Simulation summary

When InAlTe3 (space group P6_3/mmc) is calculated with GGA-PBE, the G_VRH is 10.79 GPa, the VRH Young's modulus is 29.81 GPa, the elastic stiffness coefficient c11 is 52.80 GPa, the elastic stiffness coefficient c12 is 45.98 GPa, the elastic stiffness coefficient c13 is 23.60 GPa and the elastic stiffness coefficient c33 is 87.04 GPa. When LiLaIn6 (space group P4/mmm) (uniaxial [110] strain of +1%) is calculated with GGA-PBEsol, the largest La–ligand distance in the first coordination shell is 3.348 Å. We ran GGA-PBEsol on MnGaSe2I (space group P2/m) (remark: not the ground state) and found that its formation energy is -0.21 eV atom⁻¹. We ran SevenNet-l3i5 (machine-learned potential) on LuO2 (space group P4/nmm) and found that its atomic volume is 10.8 Å³/atom. When Cd3Hg3S5Se (space group P3m1) is calculated with Stillinger-Weber (force field) (remark: without LO-TO splitting), the maximum zone-center phonon frequency (no LO-TO splitting) is 374 1/cm. We ran GGA-PBE on Ca2MnIn8 (space group P4/mmm) and found that its formation energy is -0.21 eV atom⁻¹. We ran GGA-PBEsol on YGaO3 (space group P63/mmc) and found that its hole eff. mass (directional harmonic avg.) is 1.128 mₑ, its G_VRH is 76.27 GPa, its VRH Young's modulus is 200.8 GPa, its elastic stiffness coefficient c11 is 266.1 GPa and its elastic stiffness coefficient c12 is 130.4 GPa. We ran PET-MAD-S 1.6 (machine-learned potential) on ordered Cd0.25Hg0.75Se (space group P-43m) (-1.5% biaxial strain parallel to (001)) (remark: without LO-TO splitting) and found that its maximum zone-center phonon frequency (no LO-TO splitting) is 177 1/cm. We ran GGA-PBE on ordered Ta1.5Nb1.5Pb (space group R32) (+1.2% biaxial strain parallel to (0001)) and found that its strain perpendicular to the (0001) plane is -1.580 %. When Ni2ZnGe (space group Fm-3m) is calculated with GGA-PBEsol, the elastic stiffness coefficient c44 is 83.63 GPa and the ν_H is 0.393. We ran r²SCAN on MoIn4 (space group Immm) and found that its magnetic moment per atom is 0.33 μB per atom. When Li2Ba2Cd3Sn3 (space group Cm) (under biaxial strain of -2.25% in the (100) plane, other dimensions fixed) is calculated with PET-OMAD-S (machine-learned potential), the elastic strain energy is 6.439 meV/atom and the mean in-plane stress (negative in compression) is -1.846 GPa. When HfGeO4 (space group P-42_1m) (-1.2% biaxial strain parallel to (001)) is calculated with revTPSS, the calculated VBM–CBM gap is 2.60 eV. When In2GaPAs2 (space group Imm2) is calculated with DFT-LDA, the atomic volume is 25.0 Å³/atom. We ran PET-OMAD-S (machine-learned potential) on LaYLu2O6 (space group Pm) and found that its atomic volume is 13.8 Å³/atom. When Ca2AsCl (space group P3m1) is calculated with DFT-LDA, the conduction-band effective mass is 0.31 mₑ. When Au3Cl2Br (space group I4/mmm) is calculated with GGA-PBEsol (remark: doubtful: the cell is unstable against strain in DFT), the elastic stiffness coefficient c11 is 44.76 GPa, the elastic stiffness coefficient c12 is 43.38 GPa, the elastic stiffness coefficient c13 is 69.66 GPa, the elastic stiffness coefficient c33 is 129.6 GPa and the elastic stiffness coefficient c44 is -3.99 GPa. As measured, MnFe2Si (Fm-3m) has a volume of 10.92 Å³/atom (diffraction). When Heusler MnFe2Si is calculated with GGA-PBE, the atomic volume is 11.0 Å³/atom. When TiTaAgCu2 (space group I4mm) is calculated with MACE-MPA-0 (machine-learned potential) (remark: without LO-TO splitting), the maximum zone-center phonon frequency (no LO-TO splitting) is 213 1/cm. We ran SevenNet-0 (machine-learned potential) on Hg2AsBr (space group R3m) and found that its G_VRH is 4.97 GPa, its VRH Young's modulus is 13.96 GPa, its elastic stiffness coefficient c11 is 47.25 GPa, its elastic stiffness coefficient c12 is 34.01 GPa, its elastic stiffness coefficient c13 is 10.55 GPa and its elastic stiffness coefficient c33 is 29.65 GPa. When SiO2 (space group I4_1/amd) is calculated with BKS (force field), the ΔE (vs. P6222 phase) is -101.7 meV/atom. When Ag3Cu3Sn2 (space group Pm) (+2% biaxial strain parallel to (100)) is calculated with GGA-PBE, the a-axis lattice constant is 5.054 Å, the b is 4.690 Å, the unit cell dimension c is 5.843 Å, the density ρ is 9.014 g/cc, the mean nearest-neighbour (NN) spacing is 2.795 Å and the minimum first-shell coordination distance d_min of Sn is 2.790 Å. We ran DFT-LDA on TaWS3Se (space group P3m1) and found that its density of states within about 0.2 eV of the Fermi energy is 0.437 states/eV per atom. We ran HSE06@PBE on a 2D sheet of BiSb5Te9 (uniaxial strain ε_xx = +1%, x ∥ shortest lattice vector) and found that its conduction band minimum below the vacuum level is 4.27 eV.